Calculated properties

PET-OMAD-S (machine-learned potential) gives rutile MgF2 [P4_2/mnm] a lowest optical phonon at the zone centre (negative if imaginary) of -31.96 cm⁻¹.
RPBE gives TaWGe4 [P4/mmm] a volume of 16.2 Å³/atom.
PBE gives Ti3AlGe [Pm-3m] a volume of 20.4 Å³/atom.
PBE0@PBE gives Mg3S2Se [I-4m2] a computed band gap of 4.66 eV.
In the lab, BN (hexagonal (layered), P63/mmc) shows a smallest direct gap of 6.42 eV (film, 300 K, photocurrent excitation spectroscopy). GW (G0W0@PBEsol) gives BN [F-43m] (-1% biaxial strain in the (111) plane) a computed smallest direct gap of 10.90 eV.
LDA predicts that SrCdO2 [P4/mmm] (remark: doubtful: it includes the strain energy of another functional's geometry) has an energy of mixing from CdO and SrO in the Fm-3m structure of 41.37 meV/atom.
PBEsol predicts that cubic BaF2 (-1.5% [110] uniaxial strain) (remark: doubtful) has a hole mass (harmonic mean over directions) of 3.540 m_e.
PET-MAD-S 1.6 (machine-learned potential) gives NbMo [Cmme] a bulk modulus of 147 GPa.